Simulation summary

We ran r²SCAN on PuLuSe2 [R-3m, #166] and found that its volume is 23.9 Å³ per atom.

When VCoPdPt [I-4m2] is calculated with r²SCAN, the volume is 13.7 Å³ per atom.

We ran r²SCAN on Ir6NiFe5 [Cmmm, #65] and found that its volume is 13.2 Å³ per atom.

We ran r²SCAN on Al3Fe8Nb [P3m1, #156] and found that its volume is 12.9 Å³ per atom.

When PuMg3N4 [P2/c, #13] is calculated with r²SCAN, the volume is 11.3 Å³ per atom.

When IrFeBr6 [P-31c, #163] is calculated with r2SCAN+U+rVV10, the volume is 26.6 Å³ per atom.

When ordered Zr0.75Ti0.25 [Imm2, #44] is calculated with r²SCAN, the volume is 22.0 Å³ per atom.

We ran r²SCAN on MnFe2Co [I4/mmm] and found that its volume is 11.7 Å³ per atom.

We ran r²SCAN on Mg2Ag4Zn [Cmmm] and found that its volume is 18.5 Å³ per atom.

When NaLiInBr3 [P21/m] is calculated with r2SCAN+rVV10, the volume is 29.0 Å³ per atom.

When CuAcCl4 [I41/a, #88] is calculated with r2SCAN+rVV10, the volume is 25.2 Å³ per atom.

We ran r2SCAN+U+rVV10 on MnOCl3 [P42/mnm] and found that its volume is 19.6 Å³ per atom.

We ran r²SCAN on V4Fe4Ir5 [I4/m] and found that its volume is 13.4 Å³ per atom.

When NpSrK2F8 [Pmmm, #47] is calculated with r2SCAN+U, the volume is 16.8 Å³ per atom.

When Os2SrF11 [I4/mcm, #140] is calculated with r²SCAN, the volume is 15.6 Å³ per atom.

When Pd12Mn3As [P4/mmm, #123] is calculated with r²SCAN, the volume is 14.9 Å³ per atom.

We ran r²SCAN on YCo2In5 [Immm] and found that its volume is 21.0 Å³ per atom.

When NbO2 [P2/c, #13] is calculated with r²SCAN, the volume is 11.6 Å³ per atom. In experiments on NbO2 (I41/a), the volume is 11.72 Å³/atom (diffraction).

We ran r²SCAN on IrRhCa2N2 [Pmmm, #47] and found that its volume is 16.3 Å³ per atom.

We ran r²SCAN on Ni5Cr [P-62m, #189] and found that its volume is 10.9 Å³ per atom.

When HgCuCsF6 [Imma, #74] is calculated with r²SCAN, the volume is 16.5 Å³ per atom.

When Rh5CoMg2B2 [P4/mbm, #127] is calculated with r²SCAN, the volume is 12.6 Å³ per atom.

We ran r2SCAN+rVV10 on Pu2PbTl3Te6 [C2/m, #12] and found that its volume is 35.2 Å³ per atom.

We ran r²SCAN on PaPd2K2S4 [C2/m, #12] and found that its volume is 22.9 Å³ per atom.